DFT results

[hybrid DFT (HSE06)] GeO2 [#20]: calculated Eg = 4.98 eV [lab value: GeO2 (amorphous): optical gap = 5.63 eV]
[DFT-PBE] Rb5Cl4I [P4/mmm], on the lattice of Cs5Cl4I: calculated Eg = 3.48 eV
[DFT (LDA)] SbAgSn2Al2 [#187], 1.5 GPa: calculated Eg = 0.00 eV
[rVV10] WMo3S12 [Pm]: calculated Eg = 0.65 eV
[HSE06@PBE] Cd3HgS2Se2 [#8]: calculated Eg = 1.16 eV
[GW (G₀W₀@PBE)] GaAlN2 [#156], ε_[0001] = -1%, uniaxial: calculated Eg = 4.26 eV
[SCAN] AlBN2 [#156], -1.6% (0001) biaxial strain: calculated Eg = 4.62 eV
[DFT-PBEsol] TaNbCr2Al2C2 [P3m1]: calculated Eg = 0.00 eV
[GW (G₀W₀@LDA)] rock-salt BaSe [#225], 1 GPa: calculated Eg = 2.96 eV [lab value: BaSe (Fm-3m) at ambient pressure: band gap = 3.7 eV]
[HSE03] HgCdSTe [#156], ε_[11-20] = +0.75%, uniaxial (remark: doubtful: the step to a band edge, which was taken from another method's bands, may not hold here): calculated Eg = 0.15 eV
[DFT-PBEsol] LaF3 [P-3m1], at 12 GPa: calculated Eg = 6.96 eV [lab value: LaF3 (P-3c1) at ambient pressure: band gap = 11.2 eV (at an unstated temperature)]
[WC] Au3PdSn4 [P2/m], +2% uniaxial strain along [100]: calculated Eg = 0.00 eV
[GW (G₀W₀@PBE)] GaAl3N4 [P-43m], -3% biaxial strain in the (001) plane: calculated Eg = 4.63 eV [lab value: Al0.75Ga0.25N (alloy, wurtzite, P63mc): band gap = 5.25 eV (film, 300 K, deep-UV photoluminescence)]
[HSE06@PBE] WMoSe3Te [#156], 3 GPa: calculated Eg = 0.89 eV
[hybrid DFT (HSE06)] CO2 [#180], 9 GPa: calculated Eg = 8.79 eV
[GW (G₀W₀@PBE)] InAl3P4 [#160]: calculated Eg = 1.90 eV